Simulation summary

## wurtzite AlP (P63mc), (10-10) surface, 6.7 Å film
DFT-r2SCAN results
EA: 3.8 eV

## C40 vanadium disilicide(0001) (P6_422), 8.4 Å thick film
DFT-PBEsol results
work function Φ: 4.2 eV
measured: VSi2 (P6222): work function 3.2 eV (298 K)

## WMo3S6Se2 (Cm), neutral S vacancy (site 2 of 6), 24-atom cell, from the pure elements
vdW-DF-C09 results
energy of formation: 3.9 eV

## Pt6CoIrSi8 (Cm)
MS2 results
remark: doubtful: it includes the strain energy of another functional's geometry
heat of formation: -0.6 eV per atom

## ordered InAs0.75P0.25 (P-43m), neutral phosphorus-site vacancy (VP), 32-site supercell
DFT-PBEsol results
mean outward relaxation of the nearest neighbours around the defect: -0.250 Å
maximum change in position of a host atom: 0.250 Å

## Al2In3BN6 (P31m)
PET-OMAD-S (machine-learned potential) results
heat of formation: -0.4 eV per atom

## GaAl3AsSb3 (R3m), (11-20) surface, 10.8 Å film
DFT-PBE results
EA: 4.2 eV

## Co3Pt (Pm-3m), (111) surface, 4.2 Å film
DFT-PBEsol results
net spin moment: 1.4 Bohr magnetons per atom

## NbWO4(010) (Cmmm), 10.6 Å thick film
DFT-PBE results
work function Φ: 4.5 eV

## ThCr2Si2-type BaPd2As2 (I4/mmm), Pt substituting for Pd, 1 in 10
optB88-vdW results
remark: doubtful: it includes the strain energy of another functional's geometry
substitutional energy: 0.1 eV

## cubic HfO2 (Fm-3m)
HSEsol results
calculated energy band gap: 5.3 eV
measured: HfO2 (P21/c): band gap 5.9 eV

## Sc2SeTe2, neutral scandium-site vacancy (VSc) in a sheet, 35-atom simulation cell, with respect to the elemental phases
SevenNet-l3i5 (machine-learned potential) results
energy of formation: 3.9 eV